spinel cadmium indate; WC; computed minimum direct band gap: 0.942 eV
GeZrO4 (R-3m); DFT-PBEsol; computed minimum direct band gap: 2.096 eV
Al4TeSeS2, two-dimensional crystal; HSE06@PBE; computed minimum direct band gap: 2.125 eV
rhombohedral InScN$_2$ (R$\bar{3}$m); DFT (LDA); computed minimum direct band gap: 2.784 eV
monoclinic Bi$_3$Tl$_2$LiSe$_6$ (C2/m), biaxial ε$_∥$ = +1.5%, (010) plane; HSE06@PBE; computed minimum direct band gap: 1.129 eV
trigonal Ga$_3$InS$_4$ (P3m1), constrained to the InGa$_3$Se$_4$ lattice; HSE06@PBE; computed minimum direct band gap: 1.350 eV
MoWO$_6$, nanosheet; HSE03; computed minimum direct band gap: 1.716 eV
trigonal Al$_2$GaSb$_3$ (P3m1), biaxial ε$_∥$ = +1.6%, (10$\bar{1}$0) plane; GW (G0W0 from PBE); computed minimum direct band gap: 0.876 eV
2H-tungsten diselenide; GW (G0W0 from PBE); computed minimum direct band gap: 2.028 eV [experiment: smallest direct gap = 1.62 eV (300 K, piezoreflectance)]
tetragonal SiC$_3$ (P$\bar{4}$m2); DFT-PBEsol; computed minimum direct band gap: 1.613 eV
Na4Ag4SeSTe2 (I4mm), (001) in-plane biaxial strain of +2.4%; DFT-PBEsol (remark: doubtful: the gap is so narrow that the bands may be crossed or inverted); computed minimum direct band gap: 0.112 eV
rutile GeO2 (P42/mnm); GW (G0W0 from LDA); computed minimum direct band gap: 3.688 eV [experiment: band gap = 4.68 eV (rutile)]